{"compound": "Na2Ca2PAs", "space_group": "P4mm", "method": "PET-OMat-S (machine-learned potential)", "volume [Å³ per atom]": 29.5}
{"compound": "rhombohedral Sb2Se2Te", "space_group": "R3m", "method": "optB88-vdW", "lowest optical phonon at the zone centre (negative if imaginary) [cm⁻¹]": 46.52}
{"compound": "hexagonal Mg2ZnBN3", "space_group": "P63/mmc", "method": "HSE06", "calculated band gap [eV]": 2.05}
{"compound": "cubic TiMn2Ga", "space_group": "Fm-3m", "method": "PBEsol+DMFT", "calculated band gap [eV]": 0.00}
{"compound": "PdPtSn4", "space_group": "P4/mmm", "method": "r2SCAN+SOC", "density of states within about 0.2 eV of the Fermi level [states/eV per atom]": 0.357}
{"compound": "rhombohedral Sc2B", "space_group": "R-3m", "system": "in the Y2B lattice", "method": "r2SCAN", "remark": "without LO-TO splitting", "top optical phonon [cm⁻¹]": 432}
{"compound": "tetragonal MgAlNS", "space_group": "P4/mmm", "method": "r2SCAN", "mean electron mass [electron masses]": 0.13}
{"compound": "orthorhombic ZrTi2Pd3Zn6", "space_group": "Imm2", "method": "r2SCAN", "density of states within about 0.4 eV of the Fermi level [states/eV per atom]": 0.446}
{"compound": "trigonal In2GaN3", "space_group": "P-3m1", "system": "uniaxially strained by +1.5% along [0001], zero transverse strain", "method": "LDA", "calculated smallest direct gap [eV]": 0.749}
{"compound": "monoclinic La4Se3SCl4", "space_group": "Pm", "method": "mTASK", "calculated smallest direct gap [eV]": 2.751}
{"compound": "rhombohedral LaNiZnSi", "space_group": "R3m", "system": "in the LaNiZnAl lattice", "method": "r2SCAN", "resistivity from phonons at 300 K (in the basal plane) [μΩ cm]": 55.94, "resistivity from phonons at 300 K (along c) [μΩ cm]": 125.4, "electron-phonon coupling constant λ": 1.127, "electrons' mean free path at 300 K [nm]": 2.883}
{"compound": "cubic boron phosphide", "system": "-0.8% strain applied along the [001] axis", "method": "r2SCAN", "volume [Å³ per atom]": 11.6, "experiment": "unstrained BP (F-43m): volume = 11.68 Å³/atom (diffraction)"}
{"compound": "trigonal NaLiTa2S4", "space_group": "P-3m1", "method": "PET-OMAD-S (machine-learned potential)", "elastic constant C44 [GPa]": 44.39, "Poisson's ratio (Hill average)": 0.237, "longitudinal speed of sound in a polycrystal [km/s]": 4.772, "transverse speed of sound in a polycrystal [km/s]": 2.800, "elastic Debye temperature [K]": 364.3}
{"compound": "rock-salt indium(III) nitride", "space_group": "Fm-3m", "system": "+1% strain applied along the [111] axis", "method": "r2SCAN+rVV10", "volume [Å³ per atom]": 12.6, "experiment": "unstrained InN (P63mc): volume = 15.39 Å³/atom (diffraction)"}
{"compound": "cubic ZnLaScCd", "space_group": "F-43m", "method": "HSE03", "calculated band gap [eV]": 0.00}
{"compound": "MoNb4CN4", "space_group": "P3m1", "method": "HSE06", "density of states within about 0.2 eV of the Fermi level [states/eV per atom]": 0.191}
{"compound": "CaNb2O6", "space_group": "C2/m", "method": "BEEF-vdW", "remark": "without LO-TO splitting", "top optical phonon [cm⁻¹]": 836, "experiment": "CaNb2O6 (Pbcn): highest zone-centre phonon = 904 cm⁻¹ (powder, FT-Raman at room temperature)"}
{"compound": "orthorhombic V2Mn3Al", "space_group": "Cmmm", "system": "+1.6% strain applied along the [100] axis", "method": "PBEsol+DMFT", "largest lasting moment of a d shell in the paramagnet [μB]": 1.105, "largest instantaneous moment of a d shell [μB]": 2.305, "mass enhancement of the quasiparticles": 2.201}
{"compound": "3R-InCuO2", "method": "evGW0@r2SCAN", "calculated band gap [eV]": 1.79}
{"compound": "orthorhombic silicon ditelluride (SiTe2)", "space_group": "Ibam", "system": "under 6 GPa pressure", "method": "r2SCAN+D3(BJ)", "lowest optical phonon at the zone centre (negative if imaginary) [cm⁻¹]": 57.31}
{"compound": "hexagonal Y2Cu2GeSn", "space_group": "P-6m2", "method": "PBEsol", "energy of formation [eV per atom]": -0.66}
{"compound": "monoclinic Mg3ZrTi2N6", "space_group": "C2/m", "method": "PET-OMAD-S (machine-learned potential)", "energy of formation [eV per atom]": -1.49}
{"compound": "hexagonal Nb2Si", "space_group": "P63/mmc", "method": "HSE06", "density of states within about 0.2 eV of the Fermi level [states/eV per atom]": 0.650}
{"compound": "orthorhombic SnCu", "space_group": "Cmcm", "method": "r2SCAN", "density [g/cm³]": 8.299, "mean distance to the nearest neighbour [Å]": 2.572, "lattice constant a [Å]": 3.840, "lattice constant b [Å]": 9.279, "lattice constant c [Å]": 4.093, "shortest distance from Sn to another atom [Å]": 2.657}